Calculations on Nb2PdSn2 [Pma2, No. 28] with r2SCAN meta-GGA yield a net magnetization of 0.0 μB/atom.
With r2SCAN meta-GGA, we obtain for ScTi3N5 [P3m1, No. 156] a net magnetization of 0.0 μB/atom.
With r2SCAN meta-GGA, we obtain for Ca2RuO5 [P-1, No. 2] (remark: the magnetic order is undecided) a net magnetization of 0.2 μB/atom.
Calculations on CrRhGe [P-62m, No. 189] with r2SCAN meta-GGA yield a net magnetization of 0.4 μB/atom.
Calculations on Sc2ZrTaN5 [P-1, No. 2] with r2SCAN meta-GGA yield a net magnetization of 0.0 μB/atom.
With DFT (PBEsol), we obtain for BeCrN2 [R3m, No. 160] a net magnetization of 0.0 μB/atom.
With r2SCAN+U, we obtain for monoclinic Li2MnO3 (remark: the magnetic order is undecided) a net magnetization of 0.0 μB/atom.
With r2SCAN+U, we obtain for GaTiO3 [Pbca] a net magnetization of 0.0 μB/atom.
Calculations on BiSi2O4 [C2, No. 5] with r2SCAN+rVV10 (remark: the magnetic order is undecided) yield a net magnetization of 0.0 μB/atom.
With r2SCAN meta-GGA, we obtain for TaFeAl2 [Pnma, No. 62] a net magnetization of 0.0 μB/atom.
With r2SCAN meta-GGA, we obtain for Fe3Sn [Pm-3m, No. 221] a net magnetization of 2.0 μB/atom. In the lab, Fe3Sn (P63/mmc) shows a saturation moment per atom of 1.7 μB (single crystal, 2 K, SQUID magnetometry).
Calculations on CdMn2WO6 [P-1] with r2SCAN+U+rVV10 yield a net magnetization of 0.0 μB/atom.
With r2SCAN meta-GGA, we obtain for Ir2SiO6 [Pnma, No. 62] a net magnetization of 0.0 μB/atom.
With r2SCAN+rVV10, we obtain for Sr2YAlO5 [C2/m, No. 12] a net magnetization of 0.0 μB/atom.
Calculations on VSb2Se6 [P-31m, No. 162] with r2SCAN+rVV10 yield a net magnetization of 0.0 μB/atom.
Calculations on BaCaSi [P4/nmm, No. 129] with r2SCAN+rVV10 yield a net magnetization of 0.0 μB/atom.
Calculations on LiBi2OsO6 [R3, No. 146] with HSE06 hybrid DFT yield a net magnetization of 0.0 μB/atom.
With r2SCAN meta-GGA, we obtain for YNiRuIrPdZn [Pm, No. 6] (remark: the magnetic order is undecided) a net magnetization of 0.0 μB/atom.
With r2SCAN+rVV10, we obtain for HgBe3O4 [Pna21, No. 33] a net magnetization of 0.0 μB/atom.
With r2SCAN+U, we obtain for Al2VO4 [Pma2, No. 28] a net magnetization of 0.0 μB/atom.
With r2SCAN meta-GGA, we obtain for VBN2 [R3m, No. 160] a net magnetization of 0.0 μB/atom.
Calculations on WB6 [R-3m] with r2SCAN meta-GGA yield a net magnetization of 0.0 μB/atom.
With r2SCAN meta-GGA, we obtain for Sr2SnWO6 [P63/mcm, No. 193] a net magnetization of 0.0 μB/atom.
Calculations on CaPtGa2O5 [Pccn, No. 56] with r2SCAN meta-GGA yield a net magnetization of 0.0 μB/atom.